Calculated properties

Crystal	Symmetry	System	experiment	Functional	Remark	Result
gray As	-	2 GPa, relaxed from C2/m	As (grey, R-3m) at ambient pressure: density = 5.78 g/cm³ (293 K)	PBE+D3(BJ)	-	mass per unit volume 6.141 g/cm^3; average distance from each atom to its closest neighbor 2.525 angstrom; shortest As nearest-neighbor distance 2.525 angstrom
CaF2	Fm-3m	+6.75% shear strain between [001] and [110]	-	DFT-PBEsol	-	CBM effective mass 0.55 m_0
rock-salt TiN	-	-	-	r²SCAN+rVV10	-	DOS at the Fermi level 0.405 states/eV per atom; average vF 7.403 10⁵ m/s
SiIn	I-4m2, #119	pressurized to 1.5 GPa	-	DFT-PBE	-	density of states N(E) averaged over approximately EF ± 0.2 eV 0.461 states/eV per atom; average vF 10.46 10⁵ m/s
Zr5C2N3	R-3m, #166	-	-	MACE-MPA-0 (machine-learned potential)	-	cell volume per atom 13 Å³/atom
InMo	Pm-3m	-	-	vdW-DF-cx	-	DOS at the Fermi level 0.892 states/eV per atom; average vF 5.153 10⁵ m/s
ordered Si0.5Sn0.5	R-3m, #166	-	-	DFT-PBEsol	doubtful	average vF 4.822 10⁵ m/s
NiSe	P4_2/mmc, #131	-	NiSe (P63/mmc): volume = 15.51 Å³/atom (diffraction)	DFT (LDA)	-	cell volume per atom 18 Å³/atom